First-principles data

Formula	Space group	System	measured	Method	Remark	Result
V2MoNbO8	Pmmm, No. 47	biaxially strained by -1.6% in the (001) plane	-	SevenNet-l3i5 (machine-learned potential)	-	energy relative to the unstrained cell 7.778 meV/atom; mean in-plane stress, positive in tension -7.469 GPa
BiTl2K	Fm-3m, No. 225	-	-	LAK	-	density of states within about 0.2 eV of the Fermi level 0.086 states/eV per atom
BiAu2	P6_3/mmc, No. 194	pressurized to 1.5 GPa	BiAu2 (Fd-3m) at ambient pressure: band gap = 0 eV (a metal, no gap)	PBE+D3	-	calculated band gap 0.00 eV
Zn2CdMgS4	Pm, No. 6	-	-	PBE+D3(BJ)	-	calculated smallest direct gap 2.080 eV
MgZnO2	R-3m	-	-	WC	doubtful: it includes the strain energy of another functional's geometry	energy relative to the Pmn21 structure -15.99 meV/atom
Al4RhPt	P4/mmm, No. 123	uniaxial strain ε = +4.5% along [100]	-	r2SCAN+rVV10	-	density of states within about 0.2 eV of the Fermi level 0.383 states/eV per atom
NbTeF2	P4/mmm, No. 123	-	-	PBEsol	-	lowest optical phonon at the zone centre (negative if imaginary) 69.87 cm⁻¹
ScYN2	P3m1, No. 156	-	-	PBE	doubtful: it includes the strain energy of another functional's geometry	formation energy -1.76 eV/atom
Al2Mg3N4	C2/c, No. 15	uniaxial strain ε = +2.4% along [100]	-	LDA	-	mean electron effective mass 0.28 m_e
Mo4Se3Te5	P3m1	+3.38% shear strain between [1-100] and [0001]	-	rev-vdW-DF2	-	energy relative to the unstrained cell 1.408 meV/atom; shear stress 0.377 GPa
GaInSe2	R3m, No. 160	-	-	r2SCAN+D3(BJ)	-	volume 27.0 Å³/atom
AlFe2Co4Ge	P4/nmm, No. 129	-	-	PET-OMat-S (machine-learned potential)	-	formation energy -0.27 eV/atom
GaInPAs	C2, No. 5	chemically ordered, C2	-	LDA	-	energy relative to the I212121 order 1.403 meV/atom
GaCu3O3	R32, No. 155	-	-	PBEsol	-	density 6.427 g/cm³; mean distance to the nearest neighbour 1.867 Å; lattice constant a 9.872 Å; lattice constant c 2.832 Å; mean distance from the Cu site to its 2 nearest neighbours 1.984 Å
Nb3Zr2N5	R-3m, No. 166	pressurized to 1.5 GPa	-	r2SCAN	-	calculated band gap 0.00 eV
InBAsSb	R3m, No. 160	-	-	PBE	-	volume 23.8 Å³/atom
PbSiP2	P3m1, No. 156	pressurized to 4 GPa	-	PBE+D3(BJ)	-	lattice constant a 3.626 Å; lattice constant c 8.074 Å; density 5.367 g/cm³; mean distance to the nearest neighbour 2.322 Å; shortest distance from P to its first shell of neighbours 2.188 Å; longest distance from P to its first shell of neighbours 2.297 Å
tetragonal SnF2	-	uniaxial strain ε = +1.5% along [001]	-	PET-OMat-S (machine-learned potential)	-	energy relative to the unstrained cell 0.243 meV/atom; uniaxial stress, positive in tension 0.276 GPa
NbZrHfN3	Imm2, No. 44	uniaxial strain ε = -2% along [100]	-	PBEsol	-	density of states within about 0.2 eV of the Fermi level 0.324 states/eV per atom; energy relative to the unstrained cell 5.364 meV/atom; uniaxial stress, positive in tension -7.694 GPa
AuAgZn2	Fm-3m	-	volume = 15.60 Å³/atom (diffraction)	PBE	-	volume 16.1 Å³/atom
Ni6Pd	Immm, No. 71	biaxially strained by +0.8% in the (010) plane	-	revPBE	-	density of states within about 0.2 eV of the Fermi level 1.599 states/eV per atom; spin polarisation near the Fermi level -80.93 %; largest spin moment on one atom 0.691 μB
AlGa2InO6	Cm, No. 8	-	-	r2SCAN	doubtful: it includes the strain energy of another functional's geometry	formation energy -2.29 eV/atom
In2CO	R-3m, No. 166	uniaxial strain ε = -2.4% along [0001]	-	PW91	-	calculated band gap 0.00 eV
Cr2PAs	P-6m2, No. 187	-	-	PBE	-	net magnetic moment 1.10 μB/atom
Al2Ru3Nb	P-3m1, No. 164	-	-	PET-OMat-S (machine-learned potential)	-	formation energy -0.63 eV/atom
Pb2CoMnY2	P-4m2, No. 115	-	-	WC	doubtful: it includes the strain energy of another functional's geometry	formation energy -0.17 eV/atom
Pb2SSe	R-3m	-	-	LDA	-	formation energy -0.56 eV/atom
LaYTi2O6	P3m1	on the lattice of LaYSc2O6	-	WC	-	largest spin moment on one atom 0.954 μB
NbW3C2N2	Pmm2	+2% biaxial strain in the (001) plane, other dimensions held	-	r2SCAN	-	mean distance to the nearest neighbour 2.205 Å; shortest distance from C to its first shell of neighbours 2.166 Å; longest distance from C to its first shell of neighbours 2.284 Å
Ga2In2P3As	Pmm2, No. 25	uniaxial strain ε = -1% along [100]	-	PET-OMAD-S (machine-learned potential)	-	volume 23.2 Å³/atom
InB2Sb2As	Imm2, No. 44	-	-	PBEsol	-	elastic Debye temperature 360.6 K
1T-SnSe2	P-3m1, No. 164	-	smallest direct gap = 1.97 eV (CdI2 type, single crystal, 77 K, allowed direct transitions, optical absorption edge)	LDA	-	calculated smallest direct gap 0.585 eV